Simulation summary

Q: What does DFT-PBE give for tetragonal MnFe4 (#139) (+2% equibiaxial strain in (001)) (remark: doubtful)?
A: The net magnetic moment μ is 1.4 Bohr magnetons per atom.

Q: What does RPBE give for TaNbMo2Co8 (P3m1) (+2% uniaxial strain along [1-100]) (remark: doubtful)?
A: The net magnetic moment μ is 0.3 Bohr magnetons per atom.

Task: estimate the DFT-PBE result for GdH3O3 (P63/m) (+0.5% biaxial strain in the (0001) plane).
Answer: net magnetic moment μ 1.0 Bohr magnetons per atom
Measurements on unstrained GdH3O3 (P63/m) find a saturation moment per atom of 0.9986 μB (powder, in a saturating field, 2 K, SQUID magnetisation).

Q: What does DFT-PBE give for rhombohedral Cd3Mn2Te5 (#166) (+2.25% uniaxial deformation along [11-20]) (remark: not the ground state)?
A: The net magnetic moment μ is 0.9 Bohr magnetons per atom.